Q: What does DFT-PBEsol give for CrBiO3 (Pm-3m) (on the lattice of TiBiO3)?
A: The theoretical energy band gap is 0.00 eV.
In experiments on unstrained CrBiO3 (monoclinic distorted perovskite, C2/c), the band gap is 1.4 eV (powder, soft X-ray emission and absorption).

Task: estimate the revPBE0 result for GeGaSbSe (P3m1).
Answer: theoretical energy band gap 1.24 eV

Q: What does SevenNet-l3i5 (machine-learned potential) give for rutile VO2 (P42/mnm) (+1.5% shear strain between [001] and [100]) (remark: doubtful: it relaxed to a cell whose proportions differ from the given one's by over 8%)?
A: The strain energy is 0.588 meV per atom and the shearing stress (τ) is 1.220 GPa.

Q: What does rVV10 give for C20H12N4S4 (C2/c) (remark: doubtful: the cell isn't fully relaxed; without LO-TO splitting)?
A: The ω_max(Γ) is 3165 cm-1.

Q: What does SCAN give for Sr2Pt3AuPb4 (P-4m2)?
A: The DOS within ~0.2 eV of E_F is 0.447 states/eV per atom.

Task: estimate the r2SCAN+rVV10 result for Nb3VCr2Co2 (Fmm2).
Answer: DOS within ~0.4 eV of E_F 0.956 states/eV per atom

Q: What does DFT (LDA) give for L21 MgNi2Sb?
A: The average volume per atom is 13.9 Å^3/atom.
In experiments on it, the volume is 13.84 Å³/atom (diffraction).

Q: What does HSE06+BSE give for PdGeS (Pca21)?
A: The median of the energy distribution of optical transitions is 2.463 eV.

Q: What does DFT-r2SCAN give for In4GaScAs6 (Pmm2)?
A: The formation energy from the elements is -0.50 eV atom⁻¹.

Task: estimate the r2SCAN+rVV10 result for GeSe (P63mc).
Answer: ρ 4.498 g/cm3, mean nearest-neighbour distance 2.564 Å, lattice parameter along the a axis 4.731 Å, unit cell dimension c 5.776 Å and shortest interatomic distance involving Ge 2.564 Å
As measured, GeSe (orthorhombic, Pnma) has a density of 5.6 g/cm³ (298 K).

Q: What does PBEsol+SOC give for Ni12MgSi3 (P4/mmm)?
A: The theoretical energy band gap is 0.00 eV.

Task: estimate the DFT-r2SCAN result for Cu3ZnTe4 (P-43m).
Answer: lattice parameter along the a axis 5.773 Å, ρ 6.616 g/cm3 and mean nearest-neighbour distance 2.589 Å